infinite-layer CoCaO$_{2}$ (No. 123), -2% uniaxial strain along [100] by PBEsol -> average volume per atom 11.2 A^3/atom
ordered Hf$_{0.5}$Ti$_{0.5}$MoO$_{4}$ (No. 10) by SevenNet-l3i5 (machine-learned potential) -> average volume per atom 11.9 A^3/atom
Co$_{3}$PtSi$_{4}$ (No. 38), +0.5% biaxial strain in the (010) plane by MACE-MPA-0 (machine-learned potential) -> average volume per atom 12.0 A^3/atom
cubic perovskite yttrium monoaluminate (No. 221), at 15 GPa by r2SCAN -> average volume per atom 9.4 A^3/atom [expt.: YAlO3 (P63/mmc) at ambient pressure: volume 12.34 Å³/atom (diffraction)]
ordered In$_{0.25}$Sc$_{0.75}$N (No. 25) by MACE-MPA-0+D3(BJ) (machine-learned potential) -> average volume per atom 13.4 A^3/atom
Sn$_{4}$Ge$_{7}$Si (No. 156) by r2SCAN -> average volume per atom 26.5 A^3/atom
P-AlTi$_{3}$C by PBE -> average volume per atom 14.6 A^3/atom
KInClBr (P4mm) by MACE-MPA-0 (machine-learned potential) -> average volume per atom 31.0 A^3/atom
Zn$_{3}$Cd$_{3}$MgO$_{7}$ (No. 8), -1.6% uniaxial strain along [001] by MACE-MPA-0 (machine-learned potential) -> average volume per atom 14.0 A^3/atom
ordered Ga$_{0.5}$Al$_{0.5}$ (No. 166), -3% biaxial strain in the (10-10) plane by MACE-MPA-0 (machine-learned potential) -> average volume per atom 17.0 A^3/atom
cubic yttrium sesquioxide, -1% biaxial strain in the (001) plane by PET-OMat-S+D3(BJ) (machine-learned potential) -> average volume per atom 14.7 A^3/atom [expt.: unstrained Y2O3 (Ia-3): volume 14.87 Å³/atom (diffraction)]
K3Rb3Bi2 (P-6m2) by r2SCAN -> average volume per atom 48.7 A^3/atom
Al$_{2}$YLaO$_{6}$ (No. 155), +0.5% uniaxial strain along [0001] by SevenNet-l3i5+D3(BJ) (machine-learned potential) -> average volume per atom 10.6 A^3/atom
tantalum(IV) carbide (TaC) (No. 194) by rVV10 -> average volume per atom 13.4 A^3/atom [expt.: TaC (Fm-3m): volume 11.04 Å³/atom (diffraction)]
ZrMoS4 (P-6m2), +1% biaxial strain in the (0001) plane by rev-vdW-DF2 -> average volume per atom 20.2 A^3/atom
TaScLi$_{2}$ (No. 25), +0.75% uniaxial strain along [100] by PET-MAD-S 1.6 (machine-learned potential) -> average volume per atom 18.9 A^3/atom
CdSiSe2 (P-6m2) by rev-vdW-DF2 -> average volume per atom 26.3 A^3/atom
ordered In$_{0.75}$Ga$_{0.25}$N (No. 6) by MACE-MPA-0 (machine-learned potential) -> average volume per atom 14.9 A^3/atom
TaTiO$_{4}$ (No. 65), at 15 GPa by SevenNet-0 (machine-learned potential) -> average volume per atom 10.8 A^3/atom
TaNb$_{2}$VC$_{4}$ (No. 160), +1.5% uniaxial strain along [0001] by MACE-MPA-0 (machine-learned potential) -> average volume per atom 10.9 A^3/atom
Sn$_{4}$RuMn$_{3}$ (No. 146), at 4 GPa by PBE -> average volume per atom 16.9 A^3/atom
ordered InP$_{0.5}$Sb$_{0.5}$ (No. 156), +1% biaxial strain in the (11-20) plane by MACE-MPA-0 (machine-learned potential) -> average volume per atom 31.5 A^3/atom
alpha-tin(II) oxide, -2.25% biaxial strain in the (001) plane by LDA -> average volume per atom 16.5 A^3/atom [expt.: unstrained SnO (P4/nmm): volume 17.48 Å³/atom (diffraction)]
Au4In7Sb (Amm2) by r2SCAN -> average volume per atom 24.1 A^3/atom
AuCuSn2 (P3m1) by PBEsol -> average volume per atom 20.3 A^3/atom
Ga2AlP2As (P3m1) by MACE-MPA-0 (machine-learned potential) -> average volume per atom 21.7 A^3/atom
CuAsF4 (Cmmm), at 12 GPa by SevenNet-0 (machine-learned potential) -> average volume per atom 12.4 A^3/atom
SnHfPb$_{2}$O$_{6}$ (No. 123) by PET-OMat-S (machine-learned potential) -> average volume per atom 14.2 A^3/atom
Si2CN4 (Aea2), +1.2% biaxial strain in the (001) plane by GFN1-xTB (tight binding) -> average volume per atom 14.5 A^3/atom
ordered Sc$_{0.25}$In$_{0.5}$Ga$_{0.25}$N (No. 65), -1.2% biaxial strain in the (001) plane by CHGNet 0.3.0+D3(BJ) (machine-learned potential) -> average volume per atom 11.5 A^3/atom
CaCo3Ge4O12 (C2) by PBE+U -> average volume per atom 12.1 A^3/atom
vanadium trifluoride (VF$_{3}$) (No. 167) by SevenNet-l3i5 (machine-learned potential) -> average volume per atom 13.8 A^3/atom [expt.: volume 12.95 Å³/atom (diffraction)]